Q: What does r2SCAN+rVV10, without spin-orbit coupling, at 300 K give for rhombohedral BiScO$_{3}$ [R3c, rhombohedral]?
A: The electron density-of-states effective mass is 1.50 mₑ and the valence-band DOS effective mass is 11.19 mₑ.

Task: estimate the a calculation of effective masses (r2SCAN on HSE06's structure, without spin-orbit coupling) result for thortveitite-type Mg$_{2}$As$_{2}$O$_{7}$.
Answer: electron density-of-states effective mass 0.42 mₑ, valence-band DOS effective mass 3.22 mₑ, mean hole effective mass m$_{h}$* 2.31 mₑ, minimum interband spacing to the next-higher band over near-edge electron states 3.43 eV, lightest principal electron mass 0.38 mₑ and heaviest principal electron mass 0.47 mₑ

Task: estimate the a calculation of effective masses (r2SCAN on HSE06's structure, without spin-orbit coupling) result for orthorhombic LiMg$_{2}$GeO$_{3}$N [Pmn2$_{1}$, orthorhombic].
Answer: electron density-of-states effective mass 0.37 mₑ, valence-band DOS effective mass 13.23 mₑ, mean hole effective mass m$_{h}$* 7.60 mₑ, minimum interband spacing to the next-higher band over near-edge electron states 2.95 eV, lightest principal electron mass 0.37 mₑ and heaviest principal electron mass 0.38 mₑ

Q: What does r²SCAN give for hexagonal BaY$_{4}$Si$_{3}$O$_{13}$ [P6$_{3}$, hexagonal]?
A: The electron density-of-states effective mass is 2.48 mₑ, the valence-band DOS effective mass is 9.96 mₑ, the minimum interband spacing to the next-higher band over near-edge electron states is 0.20 eV, the lightest principal electron mass is 0.88 mₑ, the heaviest principal electron mass is 4.71 mₑ and the absolute CBM offset between spin channels is 0.00 eV.

Q: What does r2SCAN+rVV10 give for ZnB2S4 [I-4]?
A: The electron density-of-states effective mass is 0.59 mₑ, the valence-band DOS effective mass is 3.27 mₑ, the minimum interband spacing to the next-higher band over near-edge electron states is 0.56 eV, the lightest principal electron mass is 0.51 mₑ, the heaviest principal electron mass is 0.75 mₑ and the absolute CBM offset between spin channels is 0.00 eV.

Task: estimate the r²SCAN result for orthorhombic PON [P2$_{1}$2$_{1}$2$_{1}$, orthorhombic].
Answer: electron density-of-states effective mass 0.58 mₑ, valence-band DOS effective mass 3.84 mₑ, minimum interband spacing to the next-higher band over near-edge electron states 0.05 eV, lightest principal electron mass 0.53 mₑ, heaviest principal electron mass 0.68 mₑ and absolute CBM offset between spin channels 0.00 eV

Task: estimate the a calculation of effective masses (r2SCAN on HSE06's structure, without spin-orbit coupling) result for tetragonal LiGaO$_{2}$ [I-42d, tetragonal].
Answer: electron density-of-states effective mass 0.41 mₑ, valence-band DOS effective mass 6.69 mₑ, mean hole effective mass m$_{h}$* 2.32 mₑ, minimum interband spacing to the next-higher band over near-edge electron states 3.03 eV, lightest principal electron mass 0.39 mₑ and heaviest principal electron mass 0.43 mₑ

Q: What does a calculation of effective masses (r2SCAN on HSE06's structure, without spin-orbit coupling) give for orthorhombic LiAg$_{2}$PO$_{4}$ [Pmn2$_{1}$, orthorhombic]?
A: The electron density-of-states effective mass is 0.50 mₑ, the valence-band DOS effective mass is 5.47 mₑ, the mean hole effective mass m$_{h}$* is 3.12 mₑ, the minimum interband spacing to the next-higher band over near-edge electron states is 3.03 eV, the lightest principal electron mass is 0.42 mₑ and the heaviest principal electron mass is 0.56 mₑ.

Q: What does r²SCAN give for alpha-SrBr$_{2}$?
A: The electron density-of-states effective mass is 0.33 mₑ, the valence-band DOS effective mass is 4.46 mₑ, the minimum interband spacing to the next-higher band over near-edge electron states is 0.47 eV, the lightest principal electron mass is 0.32 mₑ, the heaviest principal electron mass is 0.36 mₑ and the absolute CBM offset between spin channels is 0.00 eV.

Q: What does r²SCAN give for BaCd3Sn4P8 [P-4]?
A: The electron density-of-states effective mass is 0.09 mₑ, the valence-band DOS effective mass is 9.01 mₑ, the minimum interband spacing to the next-higher band over near-edge electron states is 0.88 eV, the lightest principal electron mass is 0.09 mₑ, the heaviest principal electron mass is 0.10 mₑ and the absolute CBM offset between spin channels is 0.00 eV.

Q: What does r2SCAN+rVV10 give for orthorhombic Zn$_{2}$InOF$_{5}$ [Pmn2$_{1}$, orthorhombic]?
A: The electron density-of-states effective mass is 0.39 mₑ, the valence-band DOS effective mass is 17.31 mₑ, the minimum interband spacing to the next-higher band over near-edge electron states is 1.86 eV, the lightest principal electron mass is 0.39 mₑ, the heaviest principal electron mass is 0.41 mₑ and the absolute CBM offset between spin channels is 0.00 eV.

Q: What does r2SCAN+rVV10 give for monoclinic NaAgGaAlO$_{4}$ [P2/m, monoclinic]?
A: The electron density-of-states effective mass is 0.60 mₑ, the valence-band DOS effective mass is 13.89 mₑ, the minimum interband spacing to the next-higher band over near-edge electron states is 1.12 eV, the lightest principal electron mass is 0.48 mₑ, the heaviest principal electron mass is 0.73 mₑ and the absolute CBM offset between spin channels is 0.00 eV.

Task: estimate the r2SCAN+rVV10, without spin-orbit coupling, at 300 K result for NaPS2Sc2 [P-3m1].
Answer: electron density-of-states effective mass 1.40 mₑ and valence-band DOS effective mass 1.15 mₑ

Q: What does r2SCAN+rVV10, without spin-orbit coupling, at 300 K give for ScGeS3 [P-31m]?
A: The electron density-of-states effective mass is 2.26 mₑ and the valence-band DOS effective mass is 4.78 mₑ.

Q: What does r²SCAN give for SnTe3O8 [Ia-3]?
A: The electron density-of-states effective mass is 0.87 mₑ, the valence-band DOS effective mass is 19.54 mₑ, the minimum interband spacing to the next-higher band over near-edge electron states is 0.26 eV, the lightest principal electron mass is 0.91 mₑ, the heaviest principal electron mass is 0.91 mₑ and the absolute CBM offset between spin channels is 0.00 eV.

Q: What does r²SCAN give for trigonal GeSiBr [P-3m1, trigonal]?
A: The electron density-of-states effective mass is 0.57 mₑ, the valence-band DOS effective mass is 1.24 mₑ, the minimum interband spacing to the next-higher band over near-edge electron states is 0.48 eV, the lightest principal electron mass is 0.11 mₑ, the heaviest principal electron mass is 46.58 mₑ and the absolute CBM offset between spin channels is 0.00 eV.

Q: What does a calculation of effective masses (r2SCAN on HSE06's structure, without spin-orbit coupling) give for orthorhombic Zn$_{5}$BeSe$_{4}$Br$_{4}$ [Cmm2, orthorhombic]?
A: The electron density-of-states effective mass is 0.29 mₑ, the valence-band DOS effective mass is 3.02 mₑ, the mean hole effective mass m$_{h}$* is 0.97 mₑ, the minimum interband spacing to the next-higher band over near-edge electron states is 1.08 eV, the lightest principal electron mass is 0.24 mₑ and the heaviest principal electron mass is 0.43 mₑ.

Q: What does r2SCAN+rVV10 give for trigonal Ca$_{2}$PbS$_{3}$ [P-3m1, trigonal]?
A: The electron density-of-states effective mass is 2.68 mₑ, the valence-band DOS effective mass is 0.63 mₑ, the minimum interband spacing to the next-higher band over near-edge electron states is 0.29 eV, the lightest principal electron mass is 0.71 mₑ, the absolute CBM offset between spin channels is 0.00 eV and the energy separation to the next conduction band at the CBM is 0.29 eV.

Task: estimate the r²SCAN result for tetragonal ordered Mg$_{0.2}$Zn$_{0.8}$O [I-4, tetragonal].
Answer: electron density-of-states effective mass 0.24 mₑ, valence-band DOS effective mass 4.30 mₑ, lightest principal electron mass 0.25 mₑ, heaviest principal electron mass 0.25 mₑ, absolute CBM offset between spin channels 0.00 eV and minimum VB1–VB2 splitting over states near the VBM 0.00 eV

Q: What does r2SCAN, without spin-orbit coupling, at 300 K give for Se2S [P21/c]?
A: The electron density-of-states effective mass is 2.24 mₑ and the valence-band DOS effective mass is 2.50 mₑ.

Q: What does r2SCAN+rVV10, without spin-orbit coupling, at 300 K give for hexagonal KNbS$_{2}$ [P-6m2, hexagonal]?
A: The electron density-of-states effective mass is 4.10 mₑ and the valence-band DOS effective mass is 0.57 mₑ.

Task: estimate the r2SCAN+rVV10, without spin-orbit coupling, at 300 K result for tetragonal MnAlSi [P4/mmm, tetragonal].
Answer: electron density-of-states effective mass 3.60 mₑ and valence-band DOS effective mass 3.06 mₑ

Task: estimate the r2SCAN, without spin-orbit coupling, at 300 K result for ZrNH [F-43m].
Answer: electron density-of-states effective mass 2.92 mₑ and valence-band DOS effective mass 5.26 mₑ

Q: What does r2SCAN+rVV10, without spin-orbit coupling, at 300 K give for MgGa2SiAs4 [I-4]?
A: The electron density-of-states effective mass is 0.18 mₑ and the valence-band DOS effective mass is 1.15 mₑ.

Q: What does r²SCAN give for cubic MnV$_{4}$S$_{8}$ [F-43m, cubic]?
A: The electron density-of-states effective mass is 1.50 mₑ, the valence-band DOS effective mass is 3.36 mₑ, the minimum interband spacing to the next-higher band over near-edge electron states is 0.00 eV, the lightest principal electron mass is 2.12 mₑ, the heaviest principal electron mass is 2.12 mₑ and the absolute CBM offset between spin channels is 0.10 eV.

Q: What does a calculation of effective masses (r2SCAN on HSE06's structure, without spin-orbit coupling) give for monoclinic Ga$_{2}$Ge$_{2}$O$_{7}$ [C2/m, monoclinic]?
A: The electron density-of-states effective mass is 0.29 mₑ, the valence-band DOS effective mass is 4.82 mₑ, the mean hole effective mass m$_{h}$* is 2.58 mₑ, the minimum interband spacing to the next-higher band over near-edge electron states is 3.87 eV, the lightest principal electron mass is 0.28 mₑ and the heaviest principal electron mass is 0.30 mₑ.

Q: What does r2SCAN+rVV10 give for monoclinic Bi$_{2}$HfO$_{4}$S [P2$_{1}$/c, monoclinic]?
A: The electron density-of-states effective mass is 0.37 mₑ, the valence-band DOS effective mass is 4.70 mₑ, the minimum interband spacing to the next-higher band over near-edge electron states is 0.18 eV, the lightest principal electron mass is 0.20 mₑ, the absolute CBM offset between spin channels is 0.00 eV and the energy separation to the next conduction band at the CBM is 0.24 eV.

Task: estimate the r2SCAN+rVV10 result for tetragonal GaN [P4/nmm, tetragonal].
Answer: electron density-of-states effective mass 0.42 mₑ, valence-band DOS effective mass 2.89 mₑ, minimum interband spacing to the next-higher band over near-edge electron states 0.48 eV, lightest principal electron mass 0.25 mₑ, heaviest principal electron mass 1.21 mₑ and absolute CBM offset between spin channels 0.00 eV
When GaN (P63mc) is measured, the electron mass is 0.22 m_e (300 K, experimental literature value).

Q: What does r2SCAN+rVV10 give for orthorhombic HgCdAsBr [Pmc2$_{1}$, orthorhombic]?
A: The electron density-of-states effective mass is 0.23 mₑ, the valence-band DOS effective mass is 0.92 mₑ, the minimum interband spacing to the next-higher band over near-edge electron states is 0.51 eV, the lightest principal electron mass is 0.16 mₑ, the heaviest principal electron mass is 0.35 mₑ and the absolute CBM offset between spin channels is 0.00 eV.

Task: estimate the r2SCAN+rVV10 result for tetragonal ZnIn$_{2}$O$_{2}$F$_{4}$ [P4$_{2}$/mnm, tetragonal].
Answer: electron density-of-states effective mass 0.33 mₑ, valence-band DOS effective mass 6.54 mₑ, minimum interband spacing to the next-higher band over near-edge electron states 2.19 eV, lightest principal electron mass 0.32 mₑ, heaviest principal electron mass 0.34 mₑ and absolute CBM offset between spin channels 0.00 eV